Computed values

compound; symmetry; case; method; remark; computed band gap [eV]; experiment
tetragonal Se₂Sn; I4̄2d, no. 122; -4.5% strain applied along the [110] axis; AM05; -; 1.3; unstrained Se2Sn (P-3m1): band gap = 1.2 eV (300 K, optical absorption)
rhombohedral As₂In₅NP₂; R3m, no. 160; -2.4% equibiaxial strain in (0001); hybrid DFT (HSE06); -; 0.0; -
rhombohedral ordered AlP₀.₂As₀.₈; R3m, no. 160; -; hybrid DFT (HSE06); -; 2.1; -
cubic BC₄CuN₄; P4̄3m, no. 215; -; ωB97X; doubtful: the cell isn't fully relaxed; 9.9; -